Simulation summary

crystal; symmetry; case; observed; functional; remark; result
monoclinic ordered Sn0.25Ge0.5Si0.25Se2; P2; Cl atom occupying a Se lattice site (Cl_Se) (next to 1 Si and 1 Sn), 1/16 substitution; -; r2SCAN+D3(BJ)-ATM; -; "net spin moment of the cell 1 μB; largest spin moment on one atom 0.214 μB"
trirutile WV2O6; -; -; ordered moment 0.9 μB (for V, neutron powder diffraction); DFT (PBEsol); -; "net spin moment of the cell 7.068 μB; largest spin moment on one atom 1.254 μB"
hexagonal Co4NiCu; P-6; Zn atom occupying a Cu lattice site (Zn_Cu), 1/6 substitution; -; DFT (PBEsol); doubtful; net spin moment of the cell 41.5 μB
trigonal Sc4InAlN6; P3m1; C atom occupying a N lattice site (C_N) (site 1 of 6), 1/24 substitution; -; r2SCAN+rVV10; doubtful; "net spin moment of the cell 0.062 μB; largest spin moment on one atom 0.028 μB"